{"compound": "Mn2Pd12BiSb", "space_group": "I4/mmm, tetragonal", "system": "alternating spin-up and spin-down (101) planes", "method": "MS0", "density of states within about 0.4 eV of the Fermi level [states/eV per atom]": 0.676, "largest spin moment on one atom [μB]": 4.250}
{"compound": "TeS2", "space_group": "P212121, orthorhombic", "method": "rev-vdW-DF2", "energy of formation [eV/atom]": 0.1}
{"compound": "Ta5Cr2", "space_group": "R-3m", "system": "+1.5% biaxial strain in the (0001) plane", "method": "optB86b-vdW", "density of states within about 0.2 eV of the Fermi level [states/eV per atom]": 1.071}
{"compound": "LiCuVF6", "space_group": "P312, trigonal", "method": "OFR2", "net moment [μB/atom]": 0.1}
{"compound": "Ti3Mo5", "space_group": "P4/mmm, tetragonal", "system": "(110)-plane biaxial strain: +1.2%", "method": "EAM (force field)", "energy relative to the unstrained cell [meV/atom]": 4.729, "mean in-plane stress, positive in tension [GPa]": 3.807}
{"compound": "15R-ZnS", "space_group": "R3m, rhombohedral", "system": "(0001)-plane biaxial strain: +3%", "experiment": "unstrained ZnS (hexagonal (C6v)): electron mass 0.28 m_e (single crystal)", "method": "TPSS", "mean electron mass [m_e]": 0.17}
{"compound": "LaSbS", "space_group": "P4/nmm, tetragonal", "method": "r²SCAN", "remark": "doubtful", "density of states within about 0.4 eV of the Fermi level [states/eV per atom]": 0.082}
{"compound": "BaSrZr2O6", "space_group": "Imm2, orthorhombic", "system": "-2% [100] uniaxial strain", "method": "PBE0@PBE", "computed smallest direct gap [eV]": 6.138}
{"compound": "Sc2C", "space_group": "P-3m1, trigonal", "system": "at 8 gigapascals", "method": "PBEsol", "reflectance at 589 nm [%]": 37.15, "refractive index at 589 nm": 2.493, "extinction coefficient at 589 nm": 1.915, "refractive index at 193 nm": 1.859, "extinction coefficient at 193 nm": 1.605}
{"compound": "Be4OsGe", "space_group": "F-43m, cubic", "method": "PBEsol", "volume [Å³/atom]": 10}
{"compound": "ordered Sn1.25Si0.75Pb", "space_group": "P3m1, trigonal", "system": "under biaxial strain of +3% in the (11-20) plane, other dimensions fixed", "method": "r²SCAN", "remark": "doubtful", "energy relative to the unstrained cell [meV/atom]": 17.87}
{"compound": "Rh21NiPt2", "space_group": "Immm, orthorhombic", "method": "r²SCAN", "density of states within about 0.4 eV of the Fermi level [states/eV per atom]": 1.359, "spin polarisation near the Fermi level [%]": 0.56, "largest spin moment on one atom [μB]": 1.055}
{"compound": "NaLi2Y3S6", "space_group": "C2/m, monoclinic", "method": "vdW-DF-cx", "volume [Å³/atom]": 21}
{"compound": "Li2HgSiSe4", "space_group": "I-42m, tetragonal", "method": "vdW-DF2", "elastic constant C13 [GPa]": 24.36, "elastic constant C33 [GPa]": 37.92, "elastic constant C44 [GPa]": 18.28, "Poisson's ratio (Hill average)": 0.299, "longitudinal speed of sound in a polycrystal [km/s]": 3.376, "transverse speed of sound in a polycrystal [km/s]": 1.809}
{"compound": "BiInSe3", "space_group": "R3m", "method": "r2SCAN+D3(BJ)", "energy of formation [eV/atom]": -0.6}
{"compound": "Pd3Co2", "space_group": "Cmmm, orthorhombic", "system": "parallel magnetic moments", "method": "PBEsol+SOC", "net moment [μB/atom]": 0.9}
{"compound": "Ba2ZrTaO6", "space_group": "Fm-3m, cubic", "method": "PBEsol", "volume [Å³/atom]": 14}
{"compound": "TiP", "space_group": "Fm-3m, cubic", "method": "r²SCAN", "elastic constant C44 [GPa]": 63.41, "Poisson's ratio (Hill average)": 0.245, "longitudinal speed of sound in a polycrystal [km/s]": 7.843, "transverse speed of sound in a polycrystal [km/s]": 4.560, "elastic Debye temperature [K]": 604.4}
{"compound": "NaHgTe", "space_group": "C2/m, monoclinic", "method": "r²SCAN", "bulk modulus [GPa]": 12}
{"compound": "C4H12Br4FeP", "space_group": "F-43m, cubic", "system": "at 1.5 gigapascals", "method": "rVV10", "volume [Å³/atom]": 13}
{"compound": "Pd8Sn2Bi", "space_group": "C2/m", "system": "-0.8% uniaxial strain along [100]", "method": "HSE06", "density of states within about 0.4 eV of the Fermi level [states/eV per atom]": 0.335, "energy relative to the unstrained cell [meV/atom]": 0.275, "uniaxial stress, positive in tension [GPa]": -0.537}
{"compound": "Cd4Be3S6Se", "space_group": "R3m, rhombohedral", "method": "PBEsol", "volume [Å³/atom]": 20}
{"compound": "Li14P2N6O3", "space_group": "P-3, trigonal", "system": "under biaxial strain of +2.4% in the (0001) plane, other dimensions fixed", "method": "TPSS", "remark": "doubtful", "hole mass (harmonic mean over directions) [m_e]": 2.618}
{"compound": "TiMnSe4", "space_group": "P2/m", "method": "r2SCAN+rVV10", "computed band gap [eV]": 0.0}
{"compound": "MgRePd6", "space_group": "I4mm", "method": "BEEF-vdW", "density of states within about 0.2 eV of the Fermi level [states/eV per atom]": 0.828}
{"compound": "ZrSn3Se8", "space_group": "P-3m1, trigonal", "method": "r2SCAN+D3(BJ)", "energy of formation [eV/atom]": -0.7}
{"compound": "Y5As", "space_group": "R-3m, rhombohedral", "method": "SevenNet-l3i5 (machine-learned potential)", "elastic constant C44 [GPa]": 19.66, "Poisson's ratio (Hill average)": 0.334, "longitudinal speed of sound in a polycrystal [km/s]": 3.830, "transverse speed of sound in a polycrystal [km/s]": 1.911, "elastic Debye temperature [K]": 203.7}
{"compound": "CoNiIn6", "space_group": "P4/mmm, tetragonal", "method": "HSE06", "remark": "doubtful: it includes the strain energy of another functional's geometry", "energy of formation [eV/atom]": 0.0}
{"compound": "Cu4GeSb3", "space_group": "Pm-3m, cubic", "method": "GAM", "remark": "doubtful", "density of states within about 0.2 eV of the Fermi level [states/eV per atom]": 0.484}
{"compound": "Sc2MnNi", "space_group": "P4/mmm, tetragonal", "method": "PBEsol", "net moment [μB/atom]": 0.4}
{"compound": "GeBrF3", "space_group": "Cmc21, orthorhombic", "system": "at 3 gigapascals", "method": "r2SCAN+rVV10", "remark": "doubtful", "hole mass (harmonic mean over directions) [m_e]": 2.030}
{"compound": "hcp Ni", "space_group": "P63/mmc, hexagonal", "system": "(10-10)-plane biaxial strain: -3%", "experiment": "unstrained Ni (Fm-3m): volume 10.94 Å³/atom (diffraction)", "method": "r²SCAN", "volume [Å³/atom]": 10}